Computed values

formula & space group & case & functional & remark & result & observed \\
\hline
Suzuki phase Li$_6$MgF$_8$ & - & - & B3LYP & - & calculated widest band gap in the vicinity of the Fermi level 11.10 eV; calculated energy gap between occupied and unoccupied states 11.10 eV & - \\
V$_{10}$B$_4$PbSi & I422, No. 97 & - & LDA & - & near-Fermi-level density of states (DOS, window half-width ≈ 0.4 eV) 0.526 states/eV per atom & - \\
rock-salt ScN & Fm$\bar{3}$m, No. 225 & Ba$_{Sc}$, 1 in every 16 substituted & PBE & - & calculated energy gap between occupied and unoccupied states 0.000 eV & - \\
VPtSi & F$\bar{4}$3m, No. 216 & (110) surface, film thickness 6.1 Å & LDA & doubtful: it includes the strain energy of another functional's geometry & γ$_{surf}$ 2.22 J/m² & - \\
Ta5Si3 & Fmmm & Sb substituting for Si (9-fold site), 1 in 12 & PBE & doubtful: it includes the strain energy of another functional's geometry & ΔE$_{sub}$ 3.59 eV & - \\
L21 Co$_2$FeGe & - & - & revPBE & - & magnetic moment per atom 1.38 Bohr magnetons per atom & saturation moment per atom = 1.42 μB (polycrystal, saturation magnetisation at 5 K) \\
C$_4$Si & R$\bar{3}$m, No. 166 & neutral V$_{Si}$, C-rich case, periodic cell with 70 atoms & PET-OMat-S (machine-learned potential) & - & E$_{form}$ 5.69 eV & - \\
ZrO2 & Pca21 & (100) surface, 7.9 Å film & PBEsol & - & γ$_{surf}$ 1.36 J/m² & ZrO2 (monoclinic, P21/c): mean surface energy = 3.4 J/m² (surface enthalpy, anhydrous surface, averaged over facets, calorimetry on nanoparticles) \\